Calculated properties

When wurtzite indium arsenide (-1.2% biaxial strain in the (11-20) plane) is calculated with LDA, the calculated band-gap energy is 0.00 eV. When InAs (wurtzite, P63mc) is measured, the band gap is 0.48 eV (nanostructure, 10 K, polarized photocurrent spectroscopy).